Simulation summary

[MACE-MPA-0 (machine-learned potential)] AgIn₅ (P4/mmm, tetragonal): E_f = 0.0 eV/atom
[TASK] Ga₄CO₄ (I4̄, tetragonal), +1% uniaxial strain along [110]: calculated electronic band gap = 3.6 eV
[r2SCAN] ScNb₂B₆ (P6/mmm, hexagonal): E_f = -0.9 eV/atom
[r2SCAN] Sr2BN2I (R-3m) (remark: without LO-TO splitting): highest-frequency Γ mode without LO–TO splitting = 1739 cm-1
[PBEsol] Mg₂CdZn₃Te₆ (P3m1, trigonal), +0.8% biaxial strain in the (0001) plane: strain energy Es = 0.951 meV atom⁻¹, mean in-plane normal stress in the tension-positive convention = 0.616 GPa
[r2SCAN] CuPdIn (C2/m, monoclinic), on the lattice of PtPdIn: ρ(300 K) = 12 μΩ·cm
[LAK] Ni₃PdZn₄As₄ (P4̄3m, cubic) (remark: doubtful: it includes the strain energy of another functional's geometry): E_f = -0.2 eV/atom
[PBEsol0] ZnGeN2 (R3m): calculated Eg (direct) = 1.189 eV [observed: ZnGeN2 (Pna21): band gap 3.2 eV (powder, diffuse reflectance at room temperature)]
[AM05] BaTi₂As₂O (P4/mmm, tetragonal): DOS within ~0.4 eV of EF = 0.596 states/eV per atom
[PBE0] B₂NP (Pmn2₁, orthorhombic), at 3 GPa: calculated electronic band gap = 2.0 eV
[PBEsol] TiAs (P6̄m2, hexagonal), -3% biaxial strain in the (0001) plane, other dimensions held: net spin moment = 0.3 Bohr magnetons per atom
[r2SCAN] YScAu (I4mm, tetragonal): DOS within ~0.2 eV of EF = 1.395 states/eV per atom, Fermi velocity averaged over the Fermi surface = 2.374 10⁵ m/s, intraband plasma frequency ωp (isotropic average) = 3.247 eV, in-plane Drude plasma frequency = 3.382 eV, ħω_p,c = 2.959 eV, orientation-averaged ρλ product = 16.20 10⁻¹⁶ Ω m²
[PBEsol] Na₆Ga₂As₃P (Cm, monoclinic), on the lattice of Na6Al2As3P: wavenumber of the lowest-lying optical phonon at the Brillouin zone centre (negative if imaginary) = 57.27 cm-1
[HSE06] Ta₂MoWN₄ (Amm2, orthorhombic): bulk modulus K = 386 GPa
[PET-OMAD-S (machine-learned potential)] CaPdCu4 (F-43m): shear modulus (VRH average) = 44.63 GPa, Young's modulus E in the Hill approximation = 118.0 GPa, elastic constant C11 = 161.0 GPa, elastic constant C12 = 85.09 GPa, elastic constant C44 = 49.74 GPa, Poisson's ratio (Voigt–Reuss–Hill average) = 0.322
[PBEsol] La₆As₂SbBi₃ (C2/m, monoclinic): wavenumber of the lowest-lying optical phonon at the Brillouin zone centre (negative if imaginary) = 44.47 cm-1